MgZnMo2N4 [P-3m1] by DFT-r2SCAN -> a 2.900 Å, lattice parameter c 10.82 Å
cubic Ba$_2$CdO$_6$Te [Fm$\bar{3}$m, #225] by DFT-r2SCAN -> a 8.371 Å
tetragonal iron aluminum germanide Fe$_4$Al$_3$Ge [P4/mmm, #123] by DFT-PBEsol -> a 2.846 Å, lattice parameter c 11.33 Å
Cu2CdGeS3Te [Cm], Mn substituting for Cu, 1 in 8 by DFT-r2SCAN -> a 8.052 Å, cell parameter along the b axis 8.057 Å, lattice parameter c 6.733 Å, average bond length at the dopant site (4 nearest neighbors) 2.476 Å, change in average atomic volume 2.035 %
cubic intermetallic ScNbCo$_4$ [F$\bar{4}$3m, #216], Pt substitutional on Co (PtCo), 1 in 16 by DFT-r2SCAN -> a 6.768 Å, average bond length at the dopant site (6 nearest neighbors) 2.481 Å, change in average atomic volume 2.277 %
ordered PtS$_{1.5}$Se$_{0.5}$, P substitutional on S (PS) (site 3 of 3) in a sheet, 1 in 18 by DFT-r2SCAN -> a 3.588 Å, cell parameter along the b axis 6.214 Å, distance between the outermost atomic planes 2.628 Å, average bond length at the dopant site (3 nearest neighbors) 2.328 Å, change in the in-plane area per atom 0.596 %
cubic intermetallic CaMgAg$_4$ [F$\bar{4}$3m, #216], Li substitutional on Mg (LiMg), 1 in 4 by DFT-r2SCAN -> a 7.897 Å, average bond length at the dopant site (16 nearest neighbors) 3.311 Å, change in average atomic volume -0.054 %
HfTiMoNi [P4mm] by DFT-r2SCAN -> a 3.197 Å, lattice parameter c 6.188 Å, theoretical density 10.01 g/cm³, average nearest-neighbor distance 2.704 Å, min. internuclear distance 2.677 Å
orthorhombic intermetallic SrZnIn$_3$ [Fmm2, #42] by DFT-r2SCAN -> a 6.541 Å, cell parameter along the b axis 6.543 Å, lattice parameter c 12.12 Å, theoretical density 6.371 g/cm³, average nearest-neighbor distance 2.868 Å, nearest-neighbor distance averaged over In atoms 2.733 Å
BaPt2P3 [P21/c] by DFT-PBEsol -> a 8.303 Å, cell parameter along the b axis 5.771 Å, lattice parameter c 11.58 Å, theoretical density 7.746 g/cm³, average nearest-neighbor distance 2.393 Å, interaxial angle β in the conventional cell 106.5 deg; vs observed: a = 8.352 Å (X-ray diffraction, on the paper's own axes)
rhombohedral intermetallic Ru$_2$CoCu$_4$Al [R3m, #160], Pd substitutional on Ru (PdRu) (next to 3 Al, 1 Co, 7 Cu and 3 Ru), 1 in 8 by DFT-r2SCAN -> a 4.119 Å, lattice parameter c 20.31 Å, average bond length at the dopant site (14 nearest neighbors) 2.717 Å, change in average atomic volume 0.384 %
rhombohedral nickel platinum oxide NiPtO$_3$ [R$\bar{3}$, #148], S substitutional on O (SO), 1 in 24 by DFT-r2SCAN (remark: not the ground state) -> a 5.189 Å, lattice parameter c 13.81 Å, average bond length at the dopant site (4 nearest neighbors) 2.203 Å, change in average atomic volume 2.418 %